First-principles data

With LAK, Reuss's bound, as under hydrostatic pressure, we obtain for layered LiCoO2 a B0 of 153 GPa. Measurements on it find a bulk modulus of 149 GPa.
With B3LYP, Reuss's bound, as under hydrostatic pressure, we obtain for rutile GeO2 (P42/mnm) a B0 of 220 GPa. In the lab, it shows a bulk modulus of 257.6 GPa (rutile, ultrasonics).
With BEEF-vdW, we obtain for CaZn2 (#74) a B0 of 39 GPa.
Calculations on CsSCN (#62) with SCAN yield a B0 of 14 GPa. Measurements on it find a bulk modulus of 13.2 GPa (adiabatic).